Simulation summary

We ran PBEsol+D3(BJ) on γ-Ca3P2O8 and found that its volume is 11.0 Å³/atom. When it is measured, the volume is 11.42 Å³/atom (diffraction).
When potarite (PdHg) (P4/mmm) is calculated with DFT-PBE, the volume is 18.2 Å³/atom. When PdHg (P4/mmm) is measured, the volume is 16.91 Å³/atom (diffraction).
When ZnCdTe2 (P-4m2) is calculated with PBE+D3, the volume is 32.0 Å³/atom.
When ZrWO4 (Pc) is calculated with PET-OMat-S (machine-learned potential), the volume is 11.8 Å³/atom.